Simulation summary

Ag2CuAl [P3m1, trigonal], at 2.5 GPa / r2SCAN / a-axis lattice constant 2.836 angstrom / c lattice constant 8.644 angstrom / ρ_calc 8.447 g/cm3 / average nearest-neighbour interatomic distance 2.612 angstrom
TaMo3As4 [P-6m2, hexagonal] / SevenNet-l3i5 (machine-learned potential) / energy relative to the Pmm2 ordering 7.706 meV/atom
Cu2InScO4 [P-3m1, trigonal], on the lattice of Cu2InAlO4 / SevenNet-l3i5 (machine-learned potential) / min. optical phonon freq. at Γ (imag. as negative) 29.60 cm⁻¹
La2TiMnO7 [Cmc21, orthorhombic] / r2SCAN / max. atomic spin moment m_s 2.810 Bohr magnetons
PbRuO3 [Pm-3m, cubic] / PBE / a-axis lattice constant 3.984 angstrom / ρ_calc 9.356 g/cm3 / average nearest-neighbour interatomic distance 2.157 angstrom / shortest Ru nearest-neighbour distance 1.992 angstrom / first-shell Ru bond distance (max.) 1.992 angstrom
CdTeMoO6 [P-421m], +2.4% biaxial strain in the (001) plane, other dimensions held / HSE06@PBE / calculated minimum vertical band gap 4.798 eV; vs observed: unstrained CdTeMoO6 (tetragonal, P-421m): band gap = 3.59 eV
VMo4 [Fmmm, orthorhombic], -3% uniaxial strain along [100] / PBE / DOS within ~0.2 eV of E_F 0.584 states/eV per atom / elastic strain energy 17.59 meV/atom / uniaxial normal stress (compression negative) -12.00 GPa
MgSnSb2 [R3m, rhombohedral] / PET-MAD-S 1.6 (machine-learned potential) / volume per atom 34.8 A^3/atom
HfNbCN [C2] / SevenNet-l3i5 (machine-learned potential) / VRH shear modulus G 132.3 GPa / Hill Young's modulus E_H 338.0 GPa / highest zone-center phonon frequency of the computed cell 672.2 cm⁻¹ / energy relative to the R3m ordering 3.570 meV/atom / Poisson's ratio (Voigt–Reuss–Hill average) 0.277 / polycrystalline longitudinal sound velocity 6.376 km s⁻¹
PdNiSi2 [Pmn21, orthorhombic], -3% uniaxial strain along [010] / PBE (remark: doubtful) / elastic strain energy 7.616 meV/atom
Cs2Sr2BrCl5 [I4/mmm] / SevenNet-0 (machine-learned potential) / min. optical phonon freq. at Γ (imag. as negative) -46.60 cm⁻¹
SrHfSe3 [Pm-3m, cubic] / LAK (remark: without LO-TO splitting) / highest Γ-point phonon frequency 212 cm⁻¹
YHF [F-43m], at 12 GPa / PW91+U / calculated electronic band gap 0.00 eV
Ga2SSeTe, 2D sheet / PBE (remark: doubtful) / work function φ 5.39 eV
nitratine (NaNO3) [R-3c], -0.5% uniaxial strain along [11-20] / r2SCAN / elastic strain energy 0.057 meV/atom / uniaxial normal stress (compression negative) -0.223 GPa
B2 CoFe [Pm-3m] / EAM (force field) (remark: without LO-TO splitting) / highest Γ-point phonon frequency 289 cm⁻¹
Mn2FeTe3 [R-3c, rhombohedral], at 2 GPa / revPBE / DOS within ~0.4 eV of E_F 1.046 states/eV per atom / spin polarisation of the electronic states near the Fermi level -33.82 % / max. atomic spin moment m_s 2.575 Bohr magnetons
Sn2ZrS5Se [P3m1] / rev-vdW-DF2 / hole effective mass m_h* harmonically averaged over directions 0.587 m₀
Ta3W2Ru5 [P2/m, monoclinic], +1% biaxial strain in the (001) plane / PBE / DOS within ~0.2 eV of E_F 0.607 states/eV per atom / half-trace of the in-plane stress tensor (compression negative) 3.643 GPa
NbSi5C6 [P3m1, trigonal] / r²SCAN+rVV10 / calculated electronic band gap 0.00 eV
GaAl2Sb3 [Imm2, orthorhombic] / GW (G₀W₀@PBE) / calculated minimum vertical band gap 1.649 eV
SrNi2As2 [I4/mmm, tetragonal], +2.4% biaxial strain in the (001) plane / LDA / DOS within ~0.2 eV of E_F 0.558 states/eV per atom
GeSnO4 [Cmmm] / r2SCAN / electron effective mass m* 0.22 m₀
B2 CoAl [Pm-3m] / PET-OMat-S (machine-learned potential) / formation energy -0.61 eV atom⁻¹; vs observed: formation enthalpy = -26.4 kcal/mol, or -0.572 eV/atom (298 K)
Zr3Ge3N8 [C2, monoclinic], +0.5% biaxial strain in the (100) plane / SevenNet-l3i5 (machine-learned potential) / volume per atom 13.1 A^3/atom
TaSiC2 [P3m1, trigonal] / RPBE / DOS within ~0.4 eV of E_F 0.301 states/eV per atom
TaCrMo2P4 [Pmm2, orthorhombic] / r2SCAN / volume per atom 14.3 A^3/atom
TaPt3 [Pmmn, orthorhombic], -2% biaxial strain in the (001) plane / EAM (force field) / volume per atom 16.0 A^3/atom; vs observed: unstrained TaPt3 (Pmmn): volume = 15.39 Å³/atom (diffraction)
Sc3Al2N5 [R-3m, rhombohedral], -1.5% biaxial strain in the (0001) plane / PET-OMat-S (machine-learned potential) / elastic strain energy 7.803 meV/atom / half-trace of the in-plane stress tensor (compression negative) -8.310 GPa
CuPt-ordered InGaAs2 [R3m, rhombohedral], +2% biaxial strain in the (0001) plane / MACE-MPA-0 (machine-learned potential) / min. optical phonon freq. at Γ (imag. as negative) 51.38 cm⁻¹
Ga2CO [P3m1, trigonal], at 10 GPa / PBEsol / volume per atom 11.8 A^3/atom
HfSSe [P2/m, monoclinic], +0.5% uniaxial strain along [001] / PBE+D3(BJ) / calculated electronic band gap 0.41 eV